Computed values

We ran PBEsol on GdSi2Zn2 (space group No. 139) and found that its ΔH_f is -0.42 eV per atom.
We ran rMGGAC on HfNbS2Te2 (space group P3m1) and found that its DOS near E_F (about ±0.4 eV) is 0.452 states/eV per atom.
When AgAuF2O4Sr4 (space group No. 12) is calculated with r²SCAN, the computed band gap is 2.95 eV.
We ran HSEsol on Ti2CrCo (space group P4/mmm) and found that its DOS near E_F (about ±0.4 eV) is 0.624 states/eV per atom.
We ran r²SCAN on AuCuNiSn2 (space group No. 156) and found that its DOS near E_F (about ±0.4 eV) is 0.334 states/eV per atom.
When GaN is calculated with r²SCAN, the m_e* is 0.18 mₑ. As measured, GaN (P63mc) has an electron mass of 0.2 m_e (wurtzite).
When CaCs2MgSb2 (space group No. 115) is calculated with LDA, the computed band gap is 1.01 eV.
When CuNiAlB2 (space group Cmmm) (2 + 2 superlattice) is calculated with r²SCAN, the Cu–neighbour distance averaged over the 6 closest atoms is 2.388 Å.
When CaMgO6Sn2 (space group No. 12) (superlattice period 2 + 2) is calculated with HSE06, the ρ is 5.737 g/cm³, the avg. NN distance r_NN is 2.087 Å, the length of lattice vector a is 10.06 Å, the b-axis length is 3.068 Å, the c-axis length is 14.92 Å and the lattice parameter β (conventional cell) is 90.79 deg.
When InScSeTe (space group No. 6) (superlattice period 1 + 1) is calculated with SG4, the volume per atom is 26.3 Å3/atom.
We ran HSE06 on Ba2GaNbO6 (space group No. 225) (remark: doubtful) and found that its m_e* is 1.59 mₑ.
When Hg3ZnSe2Te2 (space group P3m1) is calculated with SCAN, the ΔH_f is -0.25 eV per atom.
When NbSeSH (space group R3m) (2 + 2 superlattice) is calculated with HSE06+D3(BJ), the K_0 is 72 GPa.
When ordered Ta0.5Nb0.5Te2 (space group No. 156) (superlattice period 2 + 2) is calculated with HSE06+D3(BJ), the computed band gap is 0.00 eV.
When L12 MnNi3 is calculated with PBEsol, the ΔH_f is -0.09 eV per atom.
We ran PET-OMat-S (machine-learned potential) on CuGeNiSr (space group No. 186) and found that its ΔH_f is -0.33 eV per atom.
When Pd2V (space group No. 71) is calculated with vdW-DF-cx (remark: doubtful: it includes the strain energy of another functional's geometry), the ΔH_f is -0.30 eV per atom.
When Ti6GeSb (space group Amm2) (1 + 1 superlattice) is calculated with SCAN, the DOS near E_F (about ±0.4 eV) is 0.932 states/eV per atom.
When Sc2RuCu (space group Fm-3m) is calculated with optB86b-vdW (remark: doubtful: it includes the strain energy of another functional's geometry), the ΔH_f is -0.47 eV per atom.
When Co2LiSi (space group No. 225) is calculated with r²SCAN, the length of lattice vector a is 5.409 Å, the ρ is 6.418 g/cm³, the avg. NN distance r_NN is 2.342 Å and the Co–neighbour distance averaged over the 8 closest atoms is 2.342 Å.
We ran PBEsol on chalcopyrite As2SiZn (space group No. 122) and found that its harmonic mean of the directional hole effective masses is 0.152 mₑ.
When AlGaVZn (space group No. 25) (superlattice period 2 + 2) is calculated with r²SCAN, the Al–neighbour distance averaged over the 12 closest atoms is 2.723 Å.
When CoHfNiSi3 (space group No. 160) is calculated with r²SCAN, the ΔH_f is -0.49 eV per atom.
When BCCo2Dy (space group No. 107) is calculated with SevenNet-l3i5 (machine-learned potential), the G_VRH is 69.78 GPa, the polycrystalline Young's modulus (Hill) is 184.7 GPa, the elastic stiffness c11 is 348.8 GPa, the elastic stiffness c12 is 171.5 GPa, the elastic stiffness c13 is 92.59 GPa and the elastic stiffness c33 is 223.6 GPa.
When YGaSiGe (space group P4/mmm) (2 + 2 superlattice) is calculated with r²SCAN, the ΔH_f is -0.36 eV per atom.
We ran HSE06 on CoFeMgNb (space group No. 123) (superlattice period 2 + 2) and found that its volume per atom is 13.2 Å3/atom.
When ordered Mg0.5Cd0.5At2 (space group No. 17) (superlattice period 2 + 2) is calculated with PET-MAD-S 1.6 (machine-learned potential) (remark: doubtful: it relaxed to a cell whose proportions differ from the given one's by over 8%), the G_VRH is 4.38 GPa, the polycrystalline Young's modulus (Hill) is 11.41 GPa, the Voigt-Reuss-Hill Poisson ratio ν_VRH is 0.303, the longitudinal wave speed c_L in a polycrystal is 1.591 km/s, the transverse elastic wave velocity in the polycrystal is 0.846 km/s and the θ_D from the mean sound velocity is 79.59 K.
When USb2O6 (space group C2/m) is calculated with r2SCAN+D3(BJ), the ΔH_f is -2.26 eV per atom.
When Cd2SSe4Te (space group No. 12) (superlattice period 1 + 1) is calculated with r²SCAN, the volume per atom is 24.8 Å3/atom.
When Co4NiPt (space group No. 191) is calculated with r2SCAN-L, the total magnetic moment per atom is 1.37 μB per atom.
When Heusler Co2GaMn (space group No. 225) is calculated with PBEsol, the total magnetic moment per atom is 1.02 μB per atom. Experimentally, it has a saturation moment per atom of 1.012 μB (L21 full Heusler (Cu2MnAl type), magnetometry).
We ran HSE06 on MgCdTeSe (space group Cm) (2 + 2 superlattice) and found that its computed band gap is 0.00 eV.